DFT results

DFT (r2SCAN) gives L12-ordered CuAu3 (-2% equibiaxial strain in (110)) a strain energy per atom of 6.421 meV per atom and a mean in-plane stress σ∥ (positive = tensile) of -2.771 GPa.
CHGNet 0.3.0 (machine-learned potential) gives Fe14AlSn (space group Cmmm) (+2% biaxial strain in the (010) plane) a cell volume per atom of 12.5 Å^3/atom.
hybrid DFT (HSE06) gives Ba3Zn2Sn4 (space group C2/m) (+2% biaxial strain in the (001) plane) a cell volume per atom of 34.0 Å^3/atom.
HSEsol gives HfPtS3Te (space group P3m1) a theoretical band gap of 0.80 eV.
DFT (r2SCAN) predicts that O (space group C2/m) (external pressure of 4.5 GPa) (remark: doubtful) has a me* of 1.25 mₑ.
PET-MAD-S 1.6 (machine-learned potential) predicts that ZnLiCsF6 (space group P-31c) has a bulk elastic modulus of 23 GPa.
rVV10 predicts that V3Se2Te4 (space group P-6m2) has a highest spin moment of any atom of 1.125 Bohr magnetons.
DFT-LDA gives AlGaSc2N4 (space group P4mm) a theoretical direct gap Eg,dir of 0.237 eV.
PET-MAD-S 1.6 (machine-learned potential) predicts that Hf6InBi (space group Pm-3) has a formation energy of -0.14 eV/atom.
mBEEF predicts that PbS (space group Cmcm) has an optical absorption threshold at 10 per micron of 2.053 eV, a R(589 nm) of 41.57 %, a refractive index at 589 nm of 4.556, a refractive index at 193 nm of 1.096 and a k at 193 nm of 1.912. In experiments on PbS (Fm-3m), the refractive index is 3.91 (average index).
TASK gives SnCaI4 (space group C2/m) a theoretical direct gap Eg,dir of 3.332 eV.
DFT (r2SCAN) gives InSb (space group R-3m) a cell volume per atom of 28.2 Å^3/atom. Experimentally, InSb (F-43m) has a volume of 33.85 Å³/atom (diffraction).